DFT results

NiCu4Al2 [R-3m], +1.6% uniaxial strain along [11-20] | DFT (r2SCAN) | c: 42.10 angstrom | ρ_calc: 7.099 g cm⁻³ | average nearest-neighbour interatomic distance: 2.497 angstrom | minimum distance from Al to its nearest neighbors: 2.469 angstrom | first-shell Al bond distance (max.): 2.691 angstrom | average lateral strain: -0.572 %
CdSnSeTe [P63mc, #186] | r2SCAN+rVV10 | V/N: 33.2 Å3/atom
Pt2PbSi2 [P63/mmc] | r2SCAN+SOC | V/N: 18.5 Å3/atom
V2GaSi [P63/mmc, #194], using the Ta2GaSi cell parameters | MS-PBEl | density of states within about 0.2 eV of the Fermi energy: 1.029 states/eV per atom
Mg6GeO8 [Fm-3m, #225], biaxially strained by -0.8% in the (001) plane | mTASK (remark: doubtful) | harmonic average of the effective mass of holes over crystal directions: 1.751 m_e
Tl4HClBr2 [P2/m, #10] | r2SCAN-L (remark: doubtful) | electron effective mass: 0.31 m_e
H6SeSBr2 [R3m, #160], biaxially strained by +1% in the (0001) plane, cell otherwise fixed | HSE06+D3 | theoretical E_g^dir: 5.542 eV | harmonic average of the effective mass of holes over crystal directions: 0.868 m_e
Cu5Zn4In [P4/mmm, #123], uniaxial [110] strain of -1.6% | DFT (r2SCAN) | theoretical band gap E_g: 0.00 eV
VFePd4 [Cmmm, #65] | MACE-MPA-0 (machine-learned potential) | V/N: 14.4 Å3/atom
Sr2CdH6 [P-3m1, #164] | RPA@r2SCAN (remark: doubtful: it includes the strain energy of another functional's geometry) | formation enthalpy: -0.33 eV atom⁻¹
GeAsSe [Pnna], +0.75% biaxial strain in the (001) plane | r2SCAN+D3(BJ) | lattice constant a: 5.120 angstrom | unit-cell edge length b: 10.26 angstrom | c: 11.80 angstrom | ρ_calc: 4.856 g cm⁻³ | average nearest-neighbour interatomic distance: 2.398 angstrom | minimum distance from Ge to its nearest neighbors: 2.360 angstrom [lab value: GeAsSe (Pnna): a = 5.062, b = 10.117, c = 11.687 Å (diffraction, on the paper's own axes); unstrained GeAsSe (Pnna): density = 5.03 g/cm³ (X-ray density, X-ray diffraction)]
Al4AsSb3 [R3m] | TPSS | theoretical E_g^dir: 0.628 eV
AuCu7 [Fm-3m, #225] | DFT (r2SCAN) | ν (Hill average): 0.341 | aggregate compressional wave velocity V_P: 4.687 km/s | polycrystalline shear wave velocity: 2.300 km/s | Debye temperature Θ_D from the average sound velocity: 332.6 K
W3CrO12 [Cm, #8] | PET-OMAD-S (machine-learned potential) | minimum optical phonon frequency ω_min at the Γ point (imaginary modes negative): -59.13 cm^-1
LiGaSnSe4 [Aem2] | PET-OMAD-S (machine-learned potential) | Voigt–Reuss–Hill shear modulus: 14.79 GPa | E_VRH: 36.54 GPa | maximum phonon frequency at Γ (simulation cell): 383.4 cm^-1 | energy per atom referenced to the I-4 atomic arrangement: 38.82 meV atom⁻¹ | ν (Hill average): 0.235 | aggregate compressional wave velocity V_P: 2.989 km/s
ilmenite nickel(II) titanate, pressure: 4 GPa | r2SCANh | total magnetic moment per atom: 0.40 μB per atom [lab value: NiTiO3 (R-3) at ambient pressure: saturation moment per atom = 0.446 μB (in a saturating field, 1.5 K, pulsed-field magnetisation)]
As2AlN3 [Cm, #8] | DFT (PBEsol) | ρ_calc: 4.667 g cm⁻³ | average nearest-neighbour interatomic distance: 1.889 angstrom | lattice constant a: 11.66 angstrom | unit-cell edge length b: 3.043 angstrom | c: 9.071 angstrom | β angle of the conventional unit cell: 104.7 degrees
AlGaS2Se [Cmc21, #36] | GLLB-SC | electron effective mass: 0.44 m_e
AuTlI4 [C2/m], at 0.5 GPa | DFT (PBEsol) | V/N: 37.1 Å3/atom
TaRuFeAl [F-43m, #216] | r2SCAN+rVV10 | harmonic average of the effective mass of holes over crystal directions: 0.395 m_e
InGa2Al4N7 [R3m, #160] | DFT (r2SCAN) | theoretical E_g^dir: 1.740 eV
Co2TiSi2 [I4/mmm, #139] | DFT (r2SCAN) | stiffness matrix element C33: 366.3 GPa | stiffness matrix element C44: 93.52 GPa | ν (Hill average): 0.276 | aggregate compressional wave velocity V_P: 7.538 km/s | polycrystalline shear wave velocity: 4.196 km/s | Debye temperature Θ_D from the average sound velocity: 598.5 K
Hg2Cd2SeTe3 [P3m1] | r2SCAN-L | V/N: 34.6 Å3/atom
BaCrF6 [Fm-3m], spins up-up-down | DFT (r2SCAN) (remark: doubtful: the cells may be in different spin or electronic states, so their differences needn't come from the stated change) | total magnetic moment per atom: 0.08 μB per atom